α-cadmium diphosphide
functional: HSE06 hybrid DFT
calculated minimum direct band gap: 2.43 eV
lab value: CdP2 (P43212): band gap 2.02 eV (single crystal, 293 K)

monoclinic FeSbSe (space group No. 14)
functional: r2SCAN+rVV10
calculated minimum direct band gap: 0.79 eV